Simulation summary

- monoclinic Ge4SSeTe2 [Pm, #6]: LDA (VWN) computed electronic band gap 0.50 eV
- orthorhombic Zn3SeTe2 [Imm2, #44]: DFT (PBEsol) computed electronic band gap 1.02 eV
- trigonal CoCl2 (cobalt chloride) [P-3m1, #164], same cell size and shape as CoBr2: HSE06 hybrid DFT computed electronic band gap 4.31 eV; vs observed: unstrained CoCl2 (R-3m): optical gap 3.35 eV (single crystal, charge-transfer absorption edge)
- tetragonal Mg6CdZnO8 [P4/mmm, #123]: DFT (PBEsol) computed electronic band gap 1.27 eV
- A-lanthanum oxide, biaxial ε_∥ = -1.5%, (0001) plane: HSE06@PBE computed electronic band gap 5.78 eV; vs observed: unstrained La2O3 (P-3m1): band gap 6.0 eV
- orthorhombic MgCdGa2Al2O8 [Imm2, #44]: r2SCAN meta-GGA computed electronic band gap 3.48 eV
- Pb2Si3C2Ge3 [Imm2]: MS2 computed electronic band gap 0.00 eV
- orthorhombic Mg3PAs [Pmm2, #25], biaxial ε_∥ = -1.5%, (010) plane: DFT (PBE) computed electronic band gap 1.07 eV
- Ga6O [R-3m]: revTPSS computed electronic band gap 0.00 eV
- KYS2 [R-3m], +3% biaxial strain in the (0001) plane, other dimensions held: WC computed electronic band gap 2.55 eV; vs observed: KYS2 (R-3m): band gap 4.01 eV (doped, band edge in photoluminescence excitation)
- monoclinic Fe3Co3AsP2 [Pm, #6]: DFT-LDA computed electronic band gap 0.00 eV
- cubic CdS2 [Pa-3, #205], same cell size and shape as ZnS2: WC computed electronic band gap 0.87 eV
- tetragonal ordered Ge0.5Sn0.5O [P4/nmm, #129], at 8 GPa: rev-vdW-DF2 computed electronic band gap 0.00 eV
- tetragonal Co4Hf4Si7 [I4/mmm, #139], uniaxial [001] strain of +2%, laterally clamped: DFT (PBEsol) computed electronic band gap 0.00 eV
- trigonal Ag9In2Sn [P-3m1, #164]: r2SCAN meta-GGA computed electronic band gap 0.00 eV
- orthorhombic BaH2 (barium hydride) [Pnma, #62]: DFT-LDA computed electronic band gap 2.39 eV